- RbYIn2I6 [R3]: HISS calculated band gap 3.0 eV
- CaNi2PtAl2 [Cmmm]: hybrid DFT (HSE06) calculated band gap 0.0 eV
- KF2 [R-3m]: hybrid DFT (HSE06) calculated band gap 2.7 eV
- wurtzite GaP [P63mc], -1.5% biaxial strain in the (10-10) plane: hybrid DFT (HSE06) calculated band gap 2.0 eV; vs measured: GaP (P63mc): band gap = 2.19 eV (nanostructure, film, 10 K, photoluminescence excitation)
- AgCu2InS4 [I-42m], on the lattice of AgCu2GaS4: hybrid DFT (HSE06) calculated band gap 0.0 eV
- CaMgSeS [Amm2], -3.6% uniaxial strain along [010], other dimensions held: r²SCANh calculated band gap 3.7 eV
- In2PbCl6 [R3]: hybrid DFT (HSE06) calculated band gap 3.8 eV
- wurtzite cadmium selenide [P6_3mc], under 2 GPa pressure: DFT (LDA) calculated band gap 0.4 eV; vs measured: CdSe (P63mc) at ambient pressure: band gap = 1.74 eV (300 K)